| formula | space group | expt. | theory | result |
|---|---|---|---|---|
| TiAgAl2 | No. 123 | - | PET-OMat-S (machine-learned potential) | elastic constant C44 67.01 GPa; Poisson's ratio (Hill average) 0.274; longitudinal speed of sound in a polycrystal 5.798 km/s; transverse speed of sound in a polycrystal 3.237 km/s; elastic Debye temperature 423.6 K |
| fcc Pt | - | C44 = 76.5 GPa (single crystal, 300 K) | r²SCAN | elastic constant C44 57.71 GPa |
| Zn2SeTe | R-3m | - | PET-OMAD-S (machine-learned potential) | elastic constant C44 33.94 GPa; Poisson's ratio (Hill average) 0.318; longitudinal speed of sound in a polycrystal 3.807 km/s; transverse speed of sound in a polycrystal 1.967 km/s; elastic Debye temperature 239.8 K |
| InGa2As3 | P63mc | - | PET-OMat-S (machine-learned potential) | elastic constant C44 27.04 GPa; Poisson's ratio (Hill average) 0.256; Vickers hardness (empirical estimate) 4.762 GPa; longitudinal speed of sound in a polycrystal 4.323 km/s; transverse speed of sound in a polycrystal 2.476 km/s; elastic Debye temperature 277.2 K |
| Rb4PBr | P-6m2 | - | PET-MAD-S 1.6 (machine-learned potential) | elastic constant C44 7.66 GPa |
| Zn2SnGeO6 | R3 | - | MACE-MPA-0 (machine-learned potential) | elastic constant C44 20.57 GPa; Poisson's ratio (Hill average) 0.375; longitudinal speed of sound in a polycrystal 5.695 km/s; transverse speed of sound in a polycrystal 2.549 km/s; elastic Debye temperature 383.4 K |
| NbSiC2 | No. 186 | - | SevenNet-l3i5 (machine-learned potential) | elastic constant C44 33.46 GPa; Poisson's ratio (Hill average) 0.350; longitudinal speed of sound in a polycrystal 7.295 km/s; transverse speed of sound in a polycrystal 3.501 km/s; elastic Debye temperature 506.1 K |
| Pd | No. 225 | C44 = 71.73 GPa (single crystal, 300 K), Poisson's ratio = 0.39 (296 K, annealed), longitudinal speed of sound = 4.64 km/s (cubic, 0 K), transverse speed of sound = 2.005 km/s (cubic, 0 K), Debye temperature = 275 K (fcc, calorimetric, approximate) | r²SCAN | elastic constant C44 61.28 GPa; Poisson's ratio (Hill average) 0.397; longitudinal speed of sound in a polycrystal 4.523 km/s; transverse speed of sound in a polycrystal 1.871 km/s; elastic Debye temperature 255.7 K |
| CaHgC2O6 | No. 148 | - | SevenNet-0 (machine-learned potential) | elastic constant C44 12.61 GPa; Poisson's ratio (Hill average) 0.413; longitudinal speed of sound in a polycrystal 4.502 km/s; transverse speed of sound in a polycrystal 1.734 km/s; elastic Debye temperature 250.3 K |
| ScBi2FeO6 | No. 146 | - | PET-OMat-S (machine-learned potential) | elastic constant C44 44.58 GPa; Poisson's ratio (Hill average) 0.298; longitudinal speed of sound in a polycrystal 4.703 km/s; transverse speed of sound in a polycrystal 2.524 km/s; elastic Debye temperature 352.7 K |
| Mg2CdZn2Se5 | No. 160 | - | MACE-MPA-0 (machine-learned potential) | elastic constant C44 15.78 GPa; Poisson's ratio (Hill average) 0.327; longitudinal speed of sound in a polycrystal 4.102 km/s; transverse speed of sound in a polycrystal 2.079 km/s; elastic Debye temperature 233.1 K |
| TaNbC2 | P-6 | - | PET-OMat-S (machine-learned potential) | elastic constant C44 116.8 GPa |